DFT results

Formula, Space group, System, Method, Remark, Result, lab value
YCrO3, Pnma, +0.8% uniaxial strain along [100], PET-OMat-S (machine-learned potential), not the ground state, E_strain 0.524 meV/atom; longitudinal stress in uniaxial tension (+) or compression (−) 1.825 GPa, -
orthorhombic Nb3Ru, "Cmcm, No. 63", +2% biaxial strain in the (001) plane, DFT (r2SCAN), -, first-shell Nb bond distance (max.) 2.853 Å; strain along the (001) plane normal -2.028 %, -
GaAlS3, Cmc21, -1.5% biaxial strain in the (010) plane, r²SCAN+D3(BJ), -, E_strain 5.724 meV/atom; direction-averaged in-plane stress σip (positive for tension) -3.098 GPa, -
defect chalcopyrite CoGa2S4, -, spins parallel, PBE0, -, highest spin moment of any atom 2.473 Bohr magnetons, -
CaAg2S2, P-3m1, at 10 GPa, DFT-PBEsol, -, strong-absorption onset (α = 10 μm⁻¹) 2.889 eV; optical reflectivity at a wavelength of 589 nm 26.60 %; index of refraction at 589 nm 3.102; imaginary refractive index (589 nm) 0.278; index of refraction at 193 nm 2.042; imaginary refractive index (193 nm) 1.649, -
rhombohedral InAlO3, "R3c, No. 161", -1% biaxial strain in the (10-10) plane, GW (G0W0 from HSE06), -, theoretical Eg^dir 4.846 eV, -
delafossite AgAlO2, R-3m, -2.4% uniaxial strain along [1-100], DFT (r2SCAN), -, theoretical bandgap energy 1.82 eV, "unstrained AgAlO2 (R-3m): optical gap 3.6 eV (powder, diffuse reflectance)"
tetragonal MgZrCu, "P4/nmm, No. 129", -, DFT-PBEsol, -, enthalpy of formation -0.10 eV/atom, -